{"compound": "Nb4Al3", "space_group": "Cmmm", "system": "Sn substituting for Al, 1 in 12", "method": "HSE", "N(E) within ~0.4 eV of EF [states/eV per atom]": 0.629}
{"compound": "hexagonal-diamond germanium", "space_group": "P63/mmc", "method": "r²SCAN", "atomic volume [Å^3/atom]": 22.8, "experimental value": "Ge (Fd-3m): volume = 22.64 Å³/atom (298 K, diffraction)"}
{"compound": "Al2Si2O7", "space_group": "P21/c", "method": "HSE", "closest atom–atom distance [Å]": 1.587}
{"compound": "(110)-oriented CrNbN surface", "space_group": "P4/nmm", "system": "8.5 Å film", "method": "GGA-PBEsol", "surface energy per unit area [J/m^2]": 2.23}
{"compound": "TiZr2Se6", "space_group": "P-31m", "system": "2D slab, 1 layer", "method": "rev-vdW-DF2", "electron affinity χ [eV]": 5.42}
{"compound": "ReMo2NbS8", "space_group": "Pmm2", "method": "r2SCAN+D3(BJ)", "N(E) within ~0.4 eV of EF [states/eV per atom]": 0.360}
{"compound": "Ge2Sb4Se3Te5", "space_group": "Cm", "system": "Bi substituting for Te (site 5 of 5), 1 in 15", "method": "TPSS", "remark": "doubtful: it includes the strain energy of another functional's geometry", "substitution energy [eV]": 0.48}
{"compound": "Ca3SiO", "space_group": "Imma", "system": "substitutional Hf impurity at the Ca site (Hf_Ca) (10-fold site), 1 in 18", "method": "r2SCAN+D3(BJ)", "remark": "doubtful: it includes the strain energy of another functional's geometry", "substitution energy [eV]": 2.20}
{"compound": "(100)-oriented MgBa2F6 surface", "space_group": "I4/mmm", "system": "6.0 Å film", "method": "GGA-PBEsol", "surface energy per unit area [J/m^2]": 0.58}
{"compound": "Sn3V2Se10", "space_group": "C2/m", "system": "2D slab, 1 layer", "method": "HSE12s", "net spin moment [μB per atom]": 0.20}
{"compound": "A15 niobium-tin", "system": "substitutional Sb impurity at the Nb site (Sb_Nb), 1 in 24", "method": "OFR2", "N(E) within ~0.4 eV of EF [states/eV per atom]": 0.924}
{"compound": "titanium nitride", "system": "substitutional Sc impurity at the Ti site (Sc_Ti), 12.5% Sc", "method": "LDA (VWN)", "N(E) within ~0.4 eV of EF [states/eV per atom]": 0.412}
{"compound": "(010)-oriented CdAg2GeSe3Te surface", "space_group": "Cm", "system": "8.4 Å film", "method": "LDA", "electron affinity χ [eV]": 4.76}
{"compound": "CaLaTi2O6", "space_group": "R32", "system": "neutral Ca-on-La antisite, 40-atom cell, from the pure elements", "method": "LDA", "remark": "doubtful: it includes the strain energy of another functional's geometry", "energy of formation [eV]": 0.55}
{"compound": "silver antimony sulfide", "space_group": "P-1", "system": "substitutional Mn impurity at the Ag site (Mn_Ag) (2-fold site), 1 in 8", "method": "TM", "net magnetic moment of the simulation cell (spin only) [μB]": 4, "largest atomic spin magnetic moment [μB]": 4.159}
{"compound": "ordered Mg0.75Cd0.25S", "space_group": "P-43m", "system": "substitutional Hg impurity at the Cd site (Hg_Cd), 1 in 8", "method": "GGA-PBEsol", "substitution energy [eV]": 0.91}